Compound, Functional, Volume [Å³/atom], experiment
NaCl-type rubidium hydride, PBEsol, 26.0, volume 27.50 Å³/atom (diffraction)